Calculated properties

B2CTe (R3m), As substituting for Te, 14.3% As by rev-vdW-DF2 -> density of electronic states g(E) within roughly 0.4 eV on either side of the Fermi level 0.175 states/eV per atom
In<sub>6</sub>SbAs<sub>2</sub>P<sub>3</sub> (P31m, trigonal), (10-10)-oriented surface, 6.5 Å film by r2SCAN+D3(BJ) -> surface energy 0.69 J/m^2
chalcopyrite magnesium germanium diarsenide by r²SCAN -> cell volume per atom 24.6 Å³/atom
TaNbN<sub>2</sub> (Pmm2, orthorhombic), substitutional phosphorus on the nitrogen site (next to 4 Nb and 2 Ta), 1 in 16 by GGA-PBEsol -> energy of substitution 2.96 eV
HfO2 (Pbca), (001) surface, 15.1 Å film by HSE06@PBE -> calculated direct gap E<sub>g</sub>,dir 5.153 eV [experimental value: bulk HfO2 (monoclinic, P21/c): smallest direct gap = 5.61 eV (powder, 300 K, diffuse reflectance)]
nickel trialuminide (R-3m, rhombohedral), (11-20)-oriented surface, 4.2 Å film by GGA-PBEsol -> workfunction 4.45 eV
NaLiTaNbO<sub>6</sub> (C2, monoclinic), neutral oxygen monovacancy (site 2 of 3), 30-atom cell, from the pure elements by GGA-PBE -> formation energy E<sub>f</sub> 5.71 eV
W<sub>2</sub>Ag (Fmmm, orthorhombic), (010)-oriented surface, 4.4 Å film by EAM (force field) -> surface energy 1.84 J/m^2